Relaxed structures from a DFT study of interstitial Ti in La2O3 (Ia-3)

They can include metastable forms and reference structures, such as a clean host or a free molecule. Learned potentials proposed many of the starting structures, and made any amorphous part.

A periodic cell (La32O48Ti, charge +4), relaxed in r2SCAN:
81
Lattice="0 0 -11.3787 0 11.3787 0 11.3787 0 0" pbc="T T T"
O 7.241 4.204 -10.267
O 4.158 1.459 -10.249
O 1.552 7.208 -10.2
O 9.757 9.883 -10.125
O 7.203 1.212 -9.854
O 1.085 4.155 -9.944
O 6.797 7.247 -9.914
O 4.552 9.802 -9.93
O 4.171 4.51 -9.814
O 9.853 6.729 -9.846
O 10.755 1.171 -9.662
O 1.345 10.374 -9.593
La 5.668 2.899 -8.897
La 11.297 8.238 -8.887
La 2.532 5.681 -8.541
La 8.12 5.68 -8.542
Ti 0.258 11.376 -8.536
La 3.454 11.371 -8.54
La 8.607 11.372 -8.543
La 11.296 3.131 -8.199
La 5.671 8.463 -8.189
O 1.352 0.995 -7.485
O 10.755 10.192 -7.42
O 4.173 6.854 -7.275
O 4.552 1.563 -7.157
O 6.794 4.114 -7.171
O 9.851 4.633 -7.237
O 7.203 10.154 -7.232
O 1.084 7.211 -7.142
O 9.77 1.477 -6.959
O 1.552 4.156 -6.884
O 7.243 7.159 -6.821
O 4.16 9.903 -6.836
La 2.899 2.54 -5.682
La 8.462 3.187 -5.695
La 5.638 5.697 -5.681
La 2.79 8.238 -5.702
La 11.364 5.665 -5.609
La 8.45 8.789 -5.611
La 5.681 11.361 -5.63
La 11.247 0.143 -5.385
O 7.265 1.439 -4.534
O 4.054 4.207 -4.549
O 9.77 7.147 -4.533
O 1.497 9.989 -4.52
O 1.204 1.657 -4.248
O 10.166 4.067 -4.23
O 4.464 7.285 -4.243
O 6.858 9.726 -4.238
O 4.229 1.16 -4.114
O 7.102 4.528 -4.116
O 1.438 6.866 -4.103
O 9.855 10.193 -4.095
La 5.657 2.871 -3.172
La 11.365 8.486 -3.179
La 3.138 5.684 -2.856
La 8.803 5.682 -2.853
La 2.561 11.372 -2.853
La 8.134 11.371 -2.849
La 11.367 2.883 -2.525
La 5.66 8.492 -2.536
O 9.858 1.172 -1.611
O 1.44 4.501 -1.605
O 7.103 6.834 -1.592
O 4.229 10.202 -1.591
O 6.857 1.642 -1.469
O 4.462 4.083 -1.465
O 10.167 7.297 -1.477
O 1.204 9.709 -1.455
O 1.496 1.376 -1.184
O 9.77 4.218 -1.172
O 4.053 7.159 -1.159
O 7.264 9.922 -1.171
La 11.248 11.223 -0.315
La 5.681 0.003 -0.081
La 8.452 2.574 -0.096
La 11.366 5.7 -0.098
La 2.788 3.125 -0.005
La 5.638 5.669 -0.025
La 8.463 8.175 -0.009
La 2.897 8.822 -0.025

A periodic cell (La32O48Ti, charge +2, atomic moments summing to 1.7 μB), relaxed in r2SCAN with forces of up to 0.11 eV/Å left:
81
Lattice="0 0 -11.3787 0 11.3787 0 11.3787 0 0" pbc="T T T"
La 8.505 8.208 -11.366
O 4.11 1.479 -10.233
O 7.278 4.208 -10.236
O 1.589 7.185 -10.207
O 9.804 9.94 -10.088
O 7.112 1.217 -9.857
O 1.141 4.153 -9.939
O 6.833 7.269 -9.913
O 4.529 9.811 -9.921
O 10.44 1.383 -9.833
O 4.213 4.531 -9.806
O 9.885 6.796 -9.822
O 1.331 10.341 -9.641
La 5.666 2.883 -8.876
La 11.35 8.363 -8.854
La 3.292 0 -8.534
Ti 11.35 0.005 -8.528
La 2.536 5.693 -8.537
La 8.168 5.687 -8.536
La 8.577 11.375 -8.539
La 11.347 3.019 -8.216
La 5.66 8.493 -8.192
O 1.337 1.047 -7.424
O 4.214 6.843 -7.261
O 6.832 4.109 -7.153
O 9.885 4.587 -7.244
O 10.438 9.993 -7.238
O 7.112 10.159 -7.217
O 4.525 1.572 -7.148
O 1.138 7.225 -7.13
O 9.813 1.43 -6.991
O 1.591 4.198 -6.868
O 7.281 7.17 -6.837
O 4.112 9.903 -6.833
La 2.874 2.539 -5.684
La 8.508 3.168 -5.709
La 5.688 5.709 -5.671
La 2.815 8.22 -5.686
La 8.544 8.86 -5.682
La 0.005 5.67 -5.641
La 5.66 11.351 -5.64
La 11.307 0.09 -5.483
O 7.282 1.443 -4.552
O 4.091 4.217 -4.545
O 9.786 7.154 -4.54
O 1.556 9.955 -4.513
O 1.208 1.652 -4.223
O 10.187 4.072 -4.232
O 4.504 7.287 -4.221
O 6.886 9.746 -4.232
O 4.24 1.17 -4.091
O 7.154 4.525 -4.119
O 1.453 6.853 -4.09
O 9.891 10.202 -4.072
La 5.694 2.867 -3.174
La -0.001 8.506 -3.172
La 2.55 0.004 -2.843
La 3.17 5.688 -2.848
La 8.841 5.691 -2.847
La 8.167 11.377 -2.844
La 0.004 2.877 -2.517
La 5.7 8.511 -2.516
O 9.891 1.179 -1.619
O 1.452 4.53 -1.6
O 7.151 6.848 -1.573
O 4.24 10.208 -1.603
O 6.888 1.635 -1.459
O 4.505 4.097 -1.47
O 10.189 7.303 -1.459
O 1.21 9.726 -1.465
O 1.553 1.425 -1.173
O 9.785 4.225 -1.153
O 4.087 7.162 -1.149
O 7.279 9.937 -1.139
La 11.306 11.287 -0.206
La 5.656 0.03 -0.055
La 8.547 2.52 -0.006
La 2.815 3.16 -0.009
La 0.002 5.708 -0.046
La 5.684 5.673 -0.016
La 2.881 8.842 -0.006

A periodic cell (La32O48Ti, atomic moments summing to 2 μB), relaxed in r2SCAN:
81
Lattice="0 0 -11.3787 0 11.3787 0 11.3787 0 0" pbc="T T T"
La 5.715 0.001 -11.364
La 11.353 11.367 -11.376
La 8.571 2.569 -11.345
La 11.321 5.628 -11.289
O 7.151 4.212 -10.3
O 4.113 1.471 -10.227
O 1.593 7.141 -10.181
O 9.694 9.863 -10.051
O 10.24 1.502 -9.91
O 1.249 4.078 -9.897
O 7.014 7.356 -9.875
O 4.483 9.785 -9.947
O 7.134 1.208 -9.788
O 4.229 4.569 -9.811
O 1.472 10.253 -9.829
O 9.859 7.067 -9.662
La 5.657 2.866 -8.882
La 0.13 8.553 -8.818
La 3.161 0.026 -8.558
La 8.29 5.505 -8.607
La 8.825 0.118 -8.515
La 2.53 5.663 -8.518
Ti 8.516 8.541 -8.534
La 11.348 2.88 -8.24
La 5.573 8.515 -8.25
O 7.192 10.052 -7.356
O 1.449 1.124 -7.275
O 4.511 1.587 -7.164
O 6.861 4.078 -7.159
O 9.929 4.517 -7.169
O 4.234 6.805 -7.242
O 10.044 9.69 -7.19
O 1.212 7.282 -7.113
O 7.397 7.202 -7.013
O 4.091 9.927 -6.862
O 9.819 1.469 -6.794
O 1.579 4.222 -6.842
La 5.683 0.006 -5.72
La 2.825 2.504 -5.703
La 8.554 3.174 -5.664
La 0 5.694 -5.677
La 5.731 5.68 -5.713
La 2.869 8.194 -5.659
La 11.371 11.36 -5.698
La 8.509 8.829 -5.551
O 7.255 1.461 -4.553
O 4.125 4.233 -4.566
O 9.798 7.137 -4.477
O 1.589 9.905 -4.529
O 1.141 1.545 -4.24
O 10.235 4.105 -4.207
O 4.572 7.259 -4.235
O 6.79 9.842 -4.224
O 4.229 1.139 -4.138
O 7.156 4.528 -4.112
O 1.486 6.853 -4.093
O 9.924 10.213 -4.079
La 5.685 2.846 -3.187
La 0.021 8.512 -3.15
La 2.505 0 -2.847
La 8.198 0.049 -2.844
La 3.174 5.679 -2.844
La 8.873 5.663 -2.829
La 0.004 2.841 -2.511
La 5.666 8.555 -2.523
O 9.919 1.159 -1.577
O 1.456 4.522 -1.56
O 7.139 6.873 -1.605
O 4.215 10.229 -1.584
O 6.837 1.597 -1.473
O 4.547 4.14 -1.472
O 1.139 9.797 -1.464
O 10.249 7.24 -1.449
O 9.798 4.211 -1.215
O 4.093 7.166 -1.179
O 7.277 9.948 -1.211
O 1.566 1.441 -1.146
La 8.549 8.25 -0.117
La 2.851 3.18 -0.01
La 5.684 5.719 -0.009
La 2.823 8.856 -0.028

A periodic cell (La32O48Ti, charge +1, atomic moments summing to 2.4 μB), relaxed in r2SCAN with forces of up to 0.14 eV/Å left:
81
Lattice="0 0 -11.3787 0 11.3787 0 11.3787 0 0" pbc="T T T"
La 11.349 0.008 -11.374
La 0.008 5.689 -11.35
O 7.241 4.226 -10.271
O 4.1 1.48 -10.224
O 1.598 7.147 -10.202
O 9.699 9.872 -10.051
O 10.204 1.6 -9.918
O 1.171 4.099 -9.903
O 7.017 7.367 -9.874
O 4.485 9.796 -9.948
O 7.119 1.201 -9.793
O 4.23 4.561 -9.808
O 1.46 10.272 -9.828
O 9.875 7.015 -9.697
La 5.661 2.862 -8.875
La 0.128 8.557 -8.819
La 3.165 0.018 -8.553
La 8.248 5.561 -8.557
La 8.821 0.125 -8.512
La 2.522 5.669 -8.515
Ti 8.534 8.532 -8.534
La 0.028 2.825 -8.192
La 5.561 8.511 -8.25
O 7.194 10.051 -7.369
O 1.457 1.125 -7.259
O 9.949 4.485 -7.273
O 4.516 1.588 -7.164
O 4.228 6.795 -7.238
O 10.051 9.697 -7.193
O 6.865 4.087 -7.149
O 1.202 7.271 -7.12
O 7.371 7.193 -7.016
O 4.089 9.92 -6.865
O 9.827 1.46 -6.796
O 1.588 4.207 -6.843
La 2.836 2.497 -5.68
La 8.554 3.167 -5.672
La 5.717 5.679 -5.693
La 11.377 5.688 -5.689
La 2.864 8.194 -5.662
La 11.375 11.349 -5.682
La 5.681 11.377 -5.718
La 8.509 8.82 -5.561
O 7.262 1.46 -4.565
O 4.13 4.226 -4.555
O 9.792 7.119 -4.486
O 1.588 9.903 -4.519
O 1.131 1.553 -4.225
O 10.225 4.101 -4.208
O 4.564 7.258 -4.229
O 6.795 9.829 -4.228
O 4.228 1.133 -4.133
O 7.162 4.519 -4.102
O 1.479 6.841 -4.104
O 9.921 10.202 -4.088
La 5.681 2.837 -3.191
La 0.019 8.513 -3.166
La 8.193 0.026 -2.864
La 2.499 0.008 -2.838
La 3.187 5.68 -2.85
La 8.875 5.661 -2.825
La 0.006 2.85 -2.497
La 5.67 8.554 -2.521
O 9.905 1.167 -1.586
O 1.46 4.554 -1.555
O 7.147 6.864 -1.6
O 4.208 10.225 -1.584
O 6.843 1.586 -1.481
O 4.555 4.133 -1.463
O 10.272 7.237 -1.459
O 1.124 9.808 -1.458
O 4.1 7.162 -1.168
O 7.277 9.948 -1.202
O 1.557 1.461 -1.132
O 9.806 4.227 -1.122
La 8.558 8.245 -0.126
La 5.69 -0.001 0.001
La 8.515 2.519 -0.016
La 2.851 3.189 -0.008
La 5.692 5.715 -0.006
La 2.824 8.872 -0.025

A periodic cell (La32O48Ti, charge +3, atomic moments summing to 0.9 μB), relaxed in r2SCAN with forces of up to 0.17 eV/Å left:
81
Lattice="0 0 -11.3787 0 11.3787 0 11.3787 0 0" pbc="T T T"
La 2.8 3.14 -11.376
La 8.486 8.198 -11.371
O 7.26 4.206 -10.253
O 4.127 1.461 -10.23
O 1.579 7.189 -10.2
O 9.781 9.908 -10.104
O 1.125 4.171 -9.931
O 6.811 7.265 -9.911
O 4.522 9.814 -9.91
O 7.187 1.212 -9.84
O 4.201 4.51 -9.806
O 9.861 6.748 -9.838
O 10.738 1.279 -9.747
O 1.295 10.329 -9.653
La 5.672 2.876 -8.88
La 11.328 8.279 -8.878
Ti 0.131 0.003 -8.533
La 3.316 0 -8.535
La 8.666 -0.001 -8.536
La 2.554 5.691 -8.534
La 8.131 5.69 -8.534
La 11.328 3.104 -8.191
La 5.673 8.503 -8.191
O 1.297 1.054 -7.413
O 4.203 6.868 -7.263
O 10.738 10.102 -7.323
O 4.521 1.566 -7.161
O 6.812 4.111 -7.16
O 9.861 4.632 -7.231
O 7.187 10.168 -7.229
O 1.123 7.209 -7.138
O 9.786 1.471 -6.969
O 1.58 4.192 -6.869
O 7.258 7.173 -6.818
O 4.128 9.918 -6.84
La 2.882 2.545 -5.684
La 8.486 3.184 -5.699
La 5.66 5.703 -5.674
La 2.799 8.239 -5.695
La 5.676 11.374 -5.66
La 11.376 5.678 -5.616
La 8.486 8.827 -5.636
La 11.277 0.13 -5.402
O 7.272 1.448 -4.539
O 4.072 4.214 -4.541
O 9.777 7.156 -4.532
O 1.527 9.983 -4.504
O 1.219 1.66 -4.222
O 10.182 4.075 -4.227
O 4.482 7.291 -4.233
O 6.866 9.735 -4.243
O 4.24 1.166 -4.114
O 7.13 4.529 -4.112
O 1.451 6.863 -4.096
O 9.865 10.193 -4.07
La 5.672 2.87 -3.173
La 0.003 8.49 -3.17
La 2.573 -0.001 -2.844
La 8.138 0 -2.844
La 3.158 5.691 -2.845
La 8.824 5.691 -2.847
La 0.001 2.887 -2.519
La 5.673 8.508 -2.521
O 9.865 1.184 -1.621
O 1.449 4.516 -1.597
O 7.129 6.848 -1.578
O 4.241 10.211 -1.576
O 4.481 4.089 -1.462
O 10.181 7.303 -1.464
O 1.217 9.718 -1.468
O 6.865 1.646 -1.449
O 1.526 1.397 -1.186
O 9.775 4.224 -1.159
O 7.269 9.93 -1.154
O 4.072 7.166 -1.149
La 11.277 11.248 -0.286
La 8.486 2.55 -0.056
La 11.377 5.702 -0.074
La 5.677 0.007 -0.032
La 5.658 5.673 -0.017
La 2.881 8.834 -0.008

A periodic cell (La32O48Ti, charge +2, atomic moments summing to 1.7 μB), relaxed in r2SCAN with forces of up to 0.11 eV/Å left:
81
Lattice="0 0 -11.3787 0 11.3787 0 11.3787 0 0" pbc="T T T"
La 2.832 3.16 -11.368
La 5.713 0.008 -11.35
La 8.556 2.502 -11.34
La 0.018 5.698 -11.335
La 2.873 8.855 -11.332
La 8.487 8.231 -11.196
O 7.247 4.207 -10.257
O 4.14 1.435 -10.237
O 1.595 7.151 -10.189
O 9.78 9.921 -10.149
O 10.229 1.552 -9.889
O 1.129 4.117 -9.906
O 6.76 7.194 -9.929
O 4.572 9.793 -9.911
O 7.168 1.153 -9.777
O 4.225 4.529 -9.823
O 9.917 6.852 -9.771
O 1.472 10.209 -9.792
La 5.684 2.827 -8.865
La 0.023 8.536 -8.84
La 8.185 5.628 -8.556
La 8.874 0.013 -8.496
La 2.497 5.66 -8.516
La 3.182 11.351 -8.533
La 11.376 2.81 -8.182
La 5.657 8.484 -8.208
O 9.891 4.487 -7.274
O 4.207 6.808 -7.261
O 7.146 10.168 -7.28
O 1.454 1.103 -7.225
O 6.832 4.09 -7.161
O 4.549 1.517 -7.142
O 1.105 7.22 -7.139
O 10.298 9.825 -7.119
O 7.281 7.1 -6.9
O 4.085 9.864 -6.858
O 9.813 1.434 -6.791
O 1.536 4.202 -6.808
La 8.573 8.788 -5.856
La 2.846 2.474 -5.683
La 8.503 3.138 -5.709
La 11.343 5.628 -5.7
La 5.689 5.671 -5.675
La 2.809 8.157 -5.718
La 5.667 11.317 -5.714
La 0.029 11.374 -5.646
O 7.213 1.418 -4.606
O 4.104 4.182 -4.536
O 1.592 9.89 -4.493
O 9.529 7.184 -4.292
O 1.173 1.568 -4.196
O 10.187 4.068 -4.218
O 4.465 7.259 -4.245
O 7.062 9.538 -4.172
O 4.228 1.085 -4.122
O 7.116 4.444 -4.088
O 1.433 6.74 -4.149
O 9.858 9.967 -3.853
La 5.646 2.791 -3.181
La 0.168 8.464 -3.111
La 8.253 0.15 -2.886
La 3.159 5.632 -2.862
La 2.52 0.008 -2.81
La 8.806 5.487 -2.788
Ti 8.528 8.506 -2.837
La 5.511 8.553 -2.558
La 0.035 2.849 -2.49
O 7.199 7.044 -1.811
O 9.94 1.195 -1.584
O 1.454 4.55 -1.55
O 6.872 1.57 -1.453
O 4.505 4.068 -1.475
O 9.996 7.486 -1.503
O 4.246 10.277 -1.525
O 1.218 9.757 -1.427
O 7.521 9.835 -1.382
O 4.087 7.126 -1.178
O 1.574 1.455 -1.136
O 9.849 4.223 -1.062
La 5.651 5.644 -0.023
La 11.367 11.345 0.001

A periodic cell (La32O48Ti, charge +2, atomic moments summing to 1.7 μB), relaxed in r2SCAN with forces of up to 0.17 eV/Å left:
81
Lattice="0 0 -11.3787 0 11.3787 0 11.3787 0 0" pbc="T T T"
La 0.002 5.636 -11.351
La 5.726 11.314 -11.34
La 0.067 0.06 -11.21
O 4.111 1.415 -10.253
O 7.292 4.189 -10.247
O 1.594 7.126 -10.243
O 9.826 9.924 -10.227
O 10.165 1.627 -9.944
O 1.19 4.052 -9.932
O 6.866 7.253 -9.92
O 4.49 9.72 -9.931
O 7.14 1.143 -9.794
O 4.234 4.509 -9.81
O 9.927 6.818 -9.795
O 1.484 10.176 -9.789
La 5.682 2.841 -8.872
La 11.377 8.474 -8.883
La 8.829 11.347 -8.557
La 3.205 11.357 -8.556
La 2.537 5.663 -8.546
La 8.204 5.664 -8.547
La 11.375 2.848 -8.232
La 5.681 8.488 -8.217
O 1.482 1.153 -7.329
O 9.923 4.501 -7.304
O 4.217 6.835 -7.264
O 7.133 10.185 -7.308
O 4.492 1.603 -7.166
O 6.872 4.069 -7.17
O 1.191 7.283 -7.157
O 10.169 9.7 -7.185
O 9.818 1.399 -6.888
O 1.589 4.197 -6.857
O 7.279 7.133 -6.851
O 4.085 9.919 -6.834
La 0.061 11.261 -5.929
La 5.718 0.006 -5.752
La 11.373 5.676 -5.753
La 2.832 2.49 -5.713
La 8.56 3.131 -5.709
La 5.686 5.64 -5.721
La 2.875 8.185 -5.688
La 8.507 8.813 -5.712
O 7.267 1.451 -4.56
O 4.093 4.181 -4.553
O 9.782 7.139 -4.534
O 1.516 9.95 -4.374
O 10.243 4.114 -4.265
O 4.265 1.19 -4.179
O 0.946 1.357 -4.16
O 1.497 6.769 -4.158
O 4.54 7.243 -4.241
O 6.853 9.78 -4.249
O 7.161 4.506 -4.132
O 10.016 10.271 -4.002
La 5.715 2.856 -3.202
La 0.021 8.315 -3.181
La 3.206 5.663 -2.856
La 8.847 5.65 -2.86
Ti 0.037 11.286 -2.921
La 8.096 11.35 -2.866
La 2.809 11.362 -2.841
La 0.035 2.97 -2.542
La 5.715 8.465 -2.52
O 10.078 0.978 -1.791
O 1.493 4.55 -1.573
O 7.165 6.814 -1.59
O 0.941 9.957 -1.56
O 6.855 1.535 -1.474
O 4.547 4.082 -1.478
O 10.232 7.187 -1.451
O 4.271 10.13 -1.538
O 1.607 1.417 -1.292
O 9.794 4.152 -1.19
O 4.101 7.139 -1.159
O 7.274 9.871 -1.166
La 8.489 2.516 -0.008
La 2.877 3.145 -0.021
La 5.692 5.68 0
La 8.559 8.185 -0.007
La 2.837 8.828 -0.01

A periodic cell (La32O48Ti, atomic moments summing to 1.8 μB), relaxed in r2SCAN with forces of up to 0.11 eV/Å left:
81
Lattice="0 0 -11.3787 0 11.3787 0 11.3787 0 0" pbc="T T T"
La 0.005 5.695 -11.368
La 5.714 11.358 -11.376
La 11.365 11.367 -11.375
O 7.266 4.213 -10.278
O 4.112 1.473 -10.236
O 1.607 7.132 -10.216
O 9.766 9.861 -10.096
O 4.479 9.793 -9.957
O 10.213 1.591 -9.938
O 1.176 4.093 -9.924
O 6.997 7.303 -9.882
O 7.129 1.212 -9.81
O 4.242 4.548 -9.825
O 9.873 6.978 -9.802
O 1.476 10.258 -9.823
La 5.679 2.863 -8.884
La 0.099 8.515 -8.819
La 3.174 0.017 -8.56
La 8.831 0.1 -8.54
La 8.268 5.594 -8.535
La 2.537 5.658 -8.527
Ti 8.548 8.523 -8.548
La 5.589 8.521 -8.259
La 0.033 2.818 -8.208
O 1.47 1.129 -7.27
O 9.944 4.433 -7.295
O 4.231 6.795 -7.263
O 7.21 10.073 -7.327
O 4.535 1.585 -7.17
O 6.872 4.084 -7.151
O 10.091 9.788 -7.22
O 1.26 7.274 -7.145
O 7.282 7.201 -7
O 1.586 4.21 -6.862
O 4.1 9.92 -6.874
O 9.825 1.46 -6.815
La 11.329 5.741 -5.76
La 2.846 2.507 -5.698
La 8.561 3.154 -5.678
La 5.719 5.687 -5.714
La 2.872 8.189 -5.678
La 5.705 11.355 -5.728
La 11.375 11.351 -5.706
La 8.555 8.8 -5.615
O 7.267 1.45 -4.569
O 4.128 4.223 -4.56
O 9.792 7.126 -4.45
O 1.6 9.906 -4.537
O 1.152 1.558 -4.241
O 10.226 4.105 -4.23
O 4.563 7.253 -4.239
O 6.815 9.806 -4.235
O 4.239 1.134 -4.139
O 7.162 4.519 -4.114
O 1.478 6.846 -4.125
O 9.94 10.198 -4.104
La 5.691 2.836 -3.201
La 0.032 8.511 -3.173
La 2.514 0 -2.857
La 8.209 0.012 -2.881
La 3.183 5.679 -2.865
La 8.881 5.658 -2.837
La 0.013 2.845 -2.529
La 5.676 8.543 -2.539
O 9.923 1.155 -1.605
O 1.467 4.541 -1.58
O 7.149 6.859 -1.612
O 4.221 10.217 -1.595
O 6.854 1.578 -1.493
O 4.557 4.121 -1.476
O 10.274 7.245 -1.478
O 1.145 9.803 -1.468
O 1.575 1.455 -1.154
O 4.105 7.15 -1.175
O 7.282 9.941 -1.231
O 9.818 4.22 -1.147
La 8.55 8.241 -0.122
La 8.529 2.517 -0.036
La 2.855 3.179 -0.021
La 5.715 5.707 -0.008
La 2.831 8.862 -0.029

A periodic cell (La32O48Ti, charge +2, atomic moments summing to 1.7 μB), relaxed in r2SCAN:
81
Lattice="0 0 -11.3787 0 11.3787 0 11.3787 0 0" pbc="T T T"
La 0.034 5.672 -11.347
O 7.22 4.243 -10.296
O 4.109 1.479 -10.23
O 1.598 7.15 -10.189
O 9.549 9.862 -9.991
O 10.19 1.6 -9.913
O 1.182 4.093 -9.896
O 7.074 7.515 -9.863
O 4.467 9.789 -9.945
O 7.122 1.218 -9.786
O 4.233 4.574 -9.821
O 1.441 10.297 -9.847
O 9.865 7.073 -9.547
La 5.648 2.87 -8.877
La 0.177 8.577 -8.807
La 3.158 0.031 -8.56
La 8.257 5.513 -8.579
La 8.81 0.175 -8.488
La 2.528 5.657 -8.507
Ti 8.534 8.533 -8.533
La 5.513 8.49 -8.261
La 0.04 2.817 -8.189
O 7.204 9.994 -7.518
O 9.944 4.468 -7.282
O 1.454 1.112 -7.246
O 4.505 1.593 -7.169
O 6.878 4.087 -7.152
O 4.247 6.77 -7.222
O 9.995 9.553 -7.202
O 7.519 7.204 -7.074
O 1.224 7.281 -7.123
O 4.09 9.916 -6.879
O 9.847 1.442 -6.769
O 1.579 4.208 -6.837
La 5.654 0.012 -5.719
La 2.829 2.5 -5.684
La 8.562 3.159 -5.66
La 5.718 5.652 -5.677
La 11.374 5.693 -5.697
La 0.013 11.347 -5.653
La 2.876 8.19 -5.649
La 8.488 8.81 -5.514
O 7.248 1.457 -4.579
O 4.145 4.224 -4.559
O 9.783 7.122 -4.469
O 1.593 9.894 -4.509
O 1.126 1.541 -4.224
O 10.232 4.11 -4.211
O 4.578 7.244 -4.231
O 6.769 9.846 -4.246
O 4.229 1.129 -4.146
O 7.17 4.509 -4.096
O 1.478 6.835 -4.113
O 9.916 10.189 -4.088
La 5.687 2.831 -3.186
La 0.029 8.505 -3.159
La 8.188 0.04 -2.873
La 3.183 5.683 -2.855
La 2.503 0.002 -2.837
La 8.881 5.646 -2.815
La 0.002 2.857 -2.501
La 5.657 8.562 -2.527
O 9.898 1.178 -1.593
O 7.152 6.878 -1.601
O 4.207 10.231 -1.577
O 6.839 1.58 -1.479
O 4.56 4.147 -1.462
O 1.46 4.559 -1.541
O 1.111 9.821 -1.456
O 10.299 7.219 -1.441
O 4.093 7.168 -1.18
O 7.286 9.944 -1.22
O 1.543 1.459 -1.129
O 9.819 4.23 -1.109
La 8.58 8.257 -0.173
La 11.346 0.035 -0.012
La 8.508 2.527 -0.026
La 2.855 3.184 -0.003
La 5.677 5.72 -0.033
La 2.816 8.875 -0.037
La 5.693 11.377 -0.001

A periodic cell (La32O48Ti, charge +3, atomic moments summing to 0.8 μB), relaxed in r2SCAN with forces of up to 0.13 eV/Å left:
81
Lattice="0 0 -11.3787 0 11.3787 0 11.3787 0 0" pbc="T T T"
La 0.065 5.658 -11.368
La 5.704 11.355 -11.363
O 7.218 4.255 -10.309
O 4.121 1.48 -10.235
O 1.577 7.162 -10.168
O 4.433 9.771 -9.956
O 10.173 1.611 -9.924
O 1.182 4.093 -9.896
O 9.481 9.864 -9.93
O 1.443 10.321 -9.858
O 7.116 1.251 -9.789
O 4.229 4.585 -9.827
O 7.107 7.583 -9.823
O 9.802 7.183 -9.317
La 5.631 2.882 -8.877
La 0.252 8.614 -8.759
La 3.163 0.045 -8.571
La 8.265 5.441 -8.561
La 8.801 0.247 -8.506
La 2.524 5.64 -8.496
Ti 8.534 8.533 -8.533
La 5.437 8.452 -8.307
La 0.058 2.807 -8.188
O 7.266 9.884 -7.748
O 9.95 4.436 -7.279
O 1.459 1.102 -7.241
O 4.507 1.592 -7.17
O 4.244 6.746 -7.21
O 9.961 9.484 -7.244
O 6.896 4.076 -7.141
O 7.588 7.203 -7.137
O 1.255 7.295 -7.11
O 4.111 9.905 -6.898
O 9.851 1.431 -6.758
O 1.568 4.207 -6.831
La 5.62 0.03 -5.693
La 2.832 2.509 -5.689
La 5.711 5.636 -5.665
La 11.362 5.709 -5.706
La 8.578 3.151 -5.63
La 2.888 8.187 -5.622
La 0.024 11.355 -5.636
La 8.507 8.771 -5.508
O 7.237 1.45 -4.587
O 4.15 4.222 -4.558
O 1.6 9.895 -4.508
O 9.776 7.119 -4.447
O 6.771 9.829 -4.286
O 4.229 1.122 -4.151
O 1.128 1.544 -4.23
O 10.241 4.129 -4.203
O 4.59 7.231 -4.225
O 7.172 4.507 -4.083
O 1.475 6.831 -4.109
O 9.914 10.17 -4.108
La 5.69 2.83 -3.177
La 0.034 8.505 -3.156
La 8.194 0.039 -2.894
La 3.186 5.684 -2.855
La 2.499 0.002 -2.834
La 8.873 5.647 -2.795
La 11.377 2.855 -2.51
La 5.654 8.562 -2.532
O 9.894 1.18 -1.607
O 7.154 6.897 -1.582
O 4.21 10.235 -1.58
O 6.827 1.557 -1.484
O 4.56 4.144 -1.459
O 1.457 4.566 -1.535
O 1.098 9.834 -1.461
O 10.296 7.236 -1.402
O 4.089 7.17 -1.181
O 7.292 9.947 -1.241
O 1.539 1.464 -1.129
O 9.831 4.237 -1.101
La 8.56 8.295 -0.179
La 8.493 2.535 -0.058
La 5.666 5.711 -0.052
La 2.803 8.878 -0.065
La 11.354 0.053 -0.025
La 2.856 3.177 -0.001
